{"compound": "Hg2InTaO6", "space_group": "R-3", "system": "(10-14) surface", "method": "HSE06, with the vacuum from r2SCAN+rVV10", "IP_HSE06 [eV]": 7.04, "E_vac − E_C (HSE06) [eV]": 4.47}
{"compound": "RaWS4", "space_group": "I-4", "method": "r2SCAN+rVV10", "density [g/cc]": 5.58, "decomposition energy ΔE_d (compound minus competing phases) [meV atom⁻¹]": 16, "cohesive energy of the solid [eV/atom]": 4.97}
{"compound": "PbGeB₂O₆", "space_group": "R3̄", "method": "r2SCAN", "density [g/cc]": 5.98, "decomposition energy ΔE_d (compound minus competing phases) [meV atom⁻¹]": 26, "cohesive energy of the solid [eV/atom]": 5.73}
{"compound": "ThZnPN", "space_group": "P3m1", "method": "HSE06+D3", "calculated bandgap [eV]": 2.08}
{"compound": "GaP:Zn ([Zn] = 10^16.8 cm⁻³, growth temperature 620 °C, anion share 0.8)", "method": "Our DFT code (r2SCAN)", "remark": "an upper limit", "log10 of the compensating charge concentration in cm⁻³": 12}
{"compound": "GaAs doped to 10^20 cm⁻³ with magnesium, grown at 800 °C in 10^−4 bar of hydrogen with the anion chemical potential a fraction 0.7 of the way from the anion-poor to the anion-rich limit, and subsequently annealed at 600 °C", "method": "VASP (PBEsol)", "log10 hole carrier concentration (cm-3)": 20.00, "acceptor ionisation energy [eV]": 0.0202, "log10 of the compensating charge concentration in cm⁻³": 16.81, "supersaturation expressed as a chemical potential difference [eV]": 0.147}
{"compound": "DyCoGe3", "space_group": "I4mm", "method": "r2SCAN", "remark": "4f moments left out", "total magnetic moment per atom [μ_B/atom]": 0.00}
{"compound": "Ir₂MnRe", "space_group": "Pmm2", "method": "r2SCAN", "density [g/cc]": 18.59, "decomposition energy ΔE_d (compound minus competing phases) [meV atom⁻¹]": 114, "cohesive energy of the solid [eV/atom]": 6.53, "electronic DOS g(E_F) [per eV per atom]": 0.63}
{"compound": "Cu₂ThP₂ (0001) surface", "space_group": "P3̄m1", "method": "r2SCAN", "surface energy σ [J m-2]": 0.65}
{"compound": "Cd₄GeSe₆", "space_group": "Cc", "measured": "volume = 26.27 Å³/atom (293 K, diffraction)", "method": "r2SCAN+rVV10", "cell volume per atom [Å^3/atom]": 26.4}
{"compound": "La₃CsSbTe", "space_group": "Immm", "system": "NSP calculation", "method": "PBE", "cell volume per atom [Å^3/atom]": 42.4}
{"compound": "germanium defect in Al₃₈Ga₁₀N₄₈", "method": "HSE (32% exact exchange) with Kumagai-Oba charge correction", "depth of the (+/−) level [eV]": 0.568, "U value of the defect [eV]": -0.717, "optical ionization energy E_opt [eV]": 2.44}
{"compound": "GaAs, doped with 10^17.85 cm⁻³ Zn, grown at 720 °C with anion share 0.5 and 10^−1 bar of hydrogen, annealed at 400 °C", "method": "HSE (33% exact exchange) defect energies in mass action", "remark": "an upper limit", "log10 of the compensating charge concentration in cm⁻³": 12}
{"compound": "ZnAl2S4", "space_group": "P21", "method": "r2SCAN", "ΔH_f [eV/atom]": -1.15}
{"compound": "Pb₂BO₃Br", "space_group": "P321", "method": "r2SCAN+rVV10", "total magnetic moment per atom [μ_B/atom]": 0.00}
{"compound": "SrWS4", "space_group": "I-42m", "method": "HSE06", "calculated smallest direct band-gap energy E_g,dir [eV]": 1.57}
{"compound": "CuMg₂Sb₂ (100) surface", "space_group": "I4̄2d", "method": "r2SCAN", "work function Φ [eV]": 4.54}
{"compound": "TaPtAl", "space_group": "F-43m", "method": "r2SCAN", "density [g/cc]": 12.18, "decomposition energy ΔE_d (compound minus competing phases) [meV atom⁻¹]": 26, "cohesive energy of the solid [eV/atom]": 6.52}
{"compound": "ThPbOS₂", "space_group": "P4/nmm", "method": "r2SCAN+rVV10", "ΔH_f [eV/atom]": -2.27}
{"compound": "BiHg2F7", "space_group": "Cc", "method": "r2SCAN", "cell volume per atom [Å^3/atom]": 13.8}
{"compound": "GaLiGe (112̄0) surface", "space_group": "P6₃mc", "method": "PBE", "surface energy σ [J m-2]": 0.64}
{"compound": "Si: silicon with 3 N and 1 Si added, in charge state +1, structure 004d60", "method": "Our DFT code (PBEsol)", "E − E_start [eV]": -0.89}
{"compound": "4H-SiC, doped with 10^20.08 cm⁻³ Al, grown at 1700 °C with anion share 1 and 10^−1 bar of hydrogen", "method": "VASP (PBEsol with hybrid band edges)", "remark": "hydrogen from H2 or its compound with the anion, whichever gives it the lower chemical potential", "log10 hole carrier concentration (cm-3)": 17.52, "log10 of the compensating charge concentration in cm⁻³": 18, "supersaturation expressed as a chemical potential difference [eV]": 0.277}
{"compound": "GaAs–AlAs mixed crystal with 40% AlAs and Mg impurities at a density of 10^15.5 cm⁻³ (growth conditions: 550 °C, anion share 0.42)", "method": "VASP (PBEsol with hybrid band edges)", "remark": "an upper limit", "log10 of the compensating charge concentration in cm⁻³": 12}
{"compound": "ilmenite zinc tin trioxide", "method": "r2SCAN+rVV10", "density [g/cc]": 6.83, "decomposition energy ΔE_d (compound minus competing phases) [meV atom⁻¹]": 47, "cohesive energy of the solid [eV/atom]": 4.53}
{"compound": "CaBa₂F₆", "space_group": "P3̄", "method": "r2SCAN+rVV10", "density [g/cc]": 4.91, "cohesive energy of the solid [eV/atom]": 5.55}
{"compound": "Sn₃CuOs₂Nb₃ (202̄1) surface", "space_group": "P6̄2m", "method": "r2SCAN", "surface energy σ [J m-2]": 1.31}
{"compound": "YAlSi", "space_group": "Cmcm", "method": "r2SCAN", "calculated bandgap [eV]": 0.00}
{"compound": "Ca₃Sb₂ (tricalcium diantimonide)", "space_group": "Pnma", "system": "H interstitial", "method": "r2SCAN+rVV10, against HSE06's band edges", "donor ionization energy ΔE_D from the conduction band edge [eV]": 1.34, "H_i acceptor level above the VBM [eV]": 0.29, "depth ΔE of the deepest defect level from the closer of E_c and E_v [eV]": 0.29}
{"compound": "monoclinic HfO₂(1̄11) + 1 Cl + 1 O + 3 H (structure 676456)", "method": "Our DFT code (PBEsol)", "E − E_start [eV]": 0.02}
{"compound": "germanium-doped BAs containing 25 mol% BP, with a dopant concentration of 10^16.7 cm⁻³, after growth in 10^0 bar of hydrogen at 825 °C and anion share 0 followed by annealing at 600 °C", "method": "Our DFT code (r2SCAN)", "remark": "in holes, at the solubility limit", "log₁₀ of the upper limit on doping in cm⁻³": 17.96}
{"compound": "Ni₂ErTb₂", "space_group": "C2/m", "system": "H interstitial", "method": "r2SCAN", "remark": "4f moments left out", "binding energy E_b of one inserted H atom [eV]": 0.97, "lattice volume expansion due to a single hydrogen interstitial [Å3]": 1.5, "H-induced change in net cell magnetic moment (one atom added) [μB]": -1.11}